First-principles data

Compound, Space group, System, Theory, Remark, Result, observed
NaNbTe2, "P-6m2, #187", -, LAK, -, volume 26.7 Å³ per atom, -
Na3NO3Se, "R3c, #161", -, PBEsol, -, volume 14.3 Å³ per atom, -
BaScAgSe3, "P21/m, #11", -, PBEsol, -, volume 24.9 Å³ per atom, -
Pd8Mn, I4/mmm, spins alternating (110) planes, r2SCAN, -, DOS near EF (about ±0.4 eV) 1.090 states/eV per atom; maximum local spin moment 4.126 μB, -
Ti2Fe2Ir2SnAl, "P-4m2, #115", -, HSE06, -, calculated band gap 0.00 eV, -
Ti5WCo4, P4/mmm, at 2.5 GPa, EAM (force field), -, volume 14.5 Å³ per atom, -
Na2AlGaSSe3, "P1, #1", -, HSE06, -, E_form -1.12 eV per atom, -
LaMnSb2, "P4/nmm, #129", -, LDA, -, DOS near EF (about ±0.2 eV) 1.010 states/eV per atom; maximum local spin moment 3.025 μB, -
thoreaulite (Ta2SnO6), -, under uniaxial strain of +2% in the [010] direction, PET-OMAD-S+D3(BJ) (machine-learned potential), -, volume 12.6 Å³ per atom, unstrained Ta2SnO6 (Cc): volume = 12.85 Å³/atom (diffraction)
Rh3Ni3Ru2Al8, "P4/mmm, #123", -, r2SCAN, -, elastic stiffness c33 324.6 GPa; elastic stiffness c44 129.4 GPa; VRH Poisson's ratio 0.278; isotropic aggregate VP 6.821 km s⁻¹; transverse acoustic velocity vT in polycrystalline form 3.784 km s⁻¹; Debye temperature ΘD from the average sound velocity 537.8 K, -
SrMg2Sb2O8, "R-3, #148", -, mBJ, -, hole eff. mass (directional harmonic avg.) 3.561 m0, -
Nb5Mo4Fe, "P4/mmm, #123", -, SevenNet-l3i5 (machine-learned potential), without LO-TO splitting, highest optical phonon frequency at Γ 196 1/cm, -
Zr2WTi2C5, "R3m, #160", "R3m-ordered, unlike-pair fraction 25%", PBEsol, -, DOS near EF (about ±0.4 eV) 0.258 states/eV per atom; total energy minus that of the R-3m configuration in which 0% of pairs are unlike 5.188 meV/atom, -
Pt2Cu3Au3, Pm, Pm order with 43% unlike pairs, LDA, doubtful: it includes the strain energy of another functional's geometry, total energy minus that of the P2/m configuration in which 67% of pairs are unlike 69.81 meV/atom, -
YHf2NbO8, I-4m2, -, AM05, doubtful: the result may have an error that comes from the set-up or the analysis, CBM effective mass 0.92 m0, -
InNbP2O8, "C2/m, #12", under 6 GPa pressure, PBEsol, doubtful: the result may have an error that comes from the set-up or the analysis, 589 nm reflectivity 7.375 %; RI at 589 nm 1.734; extinction coefficient k at 589 nm 0.116, -
Ge2SnSiO8, "Pmmm, #47", -, LDA, -, CBM effective mass 0.26 m0, -
C5H7Cl2N5, Pnma, -, r2SCAN+D3(BJ)+SOC, -, E_form -0.30 eV per atom, -
MgNb2B6, "P6/mmm, #191", -, PET-MAD-S 1.6 (machine-learned potential), -, volume 9.2 Å³ per atom, -
L21 TiRu2Al, -, -, LAK, -, volume 14.3 Å³ per atom, -
Eu2CuH6, "P-3m1, #164", -, PBEsol, -, E_form -0.46 eV per atom, -
Ge3SSe3Te2, "P3m1, #156", -, TM, doubtful: it includes the strain energy of another functional's geometry, E_form -0.13 eV per atom, -
B-Ta2O5, "C2/c, #15", under biaxial strain of +1% in the (100) plane, BEEF-vdW, doubtful, hole eff. mass (directional harmonic avg.) 4.372 m0, -
PtAuAg10, Cm, -0.8% uniaxial strain along [010], r2SCAN, -, DOS near EF (about ±0.4 eV) 0.273 states/eV per atom; E_strain 0.518 meV/atom; uniaxial normal stress (compression negative) -1.189 GPa, -
TaP, "I41md, #109", under uniaxial strain of -1% in the [001] direction, Hartree-Fock+SOC, -, volume 16.3 Å³ per atom, -
thiourea (CH4N2S), "Pnma, #62", under 4 GPa pressure, r2SCAN+D4, -, volume 8.7 Å³ per atom, CH4N2S (Pnma) at ambient pressure: volume = 11.27 Å³/atom (diffraction)
Ba3Mg4Zn2Sb6, "P31m, #157", under uniaxial strain of -1.6% in the [11-20] direction, PBEsol, -, calculated band gap 0.48 eV, -
TiNi2Pt, "P4/mmm, #123", under biaxial strain of +1.5% in the (001) plane, r2SCAN, "doubtful: the average over energy may be far from the value at the Fermi level itself, and can even change the other way", DOS near EF (about ±0.2 eV) 0.382 states/eV per atom, -
Ag2InBr5, "Cmcm, #63", -, SOGGA, doubtful: it includes the strain energy of another functional's geometry, E_form -0.62 eV per atom, -
TiCoGe, P-62m, -, r2SCAN, -, net magnetization 0.16 μB/atom, -
HfSn2Se6, -, "2D form, at the lattice parameters of HfSn2S6", HSE06, -, E_vac − E_CBM 5.14 eV, -
Mg2RhAl, "P63/mmc, #194", -, HSE06, -, DOS near EF (about ±0.2 eV) 0.471 states/eV per atom, -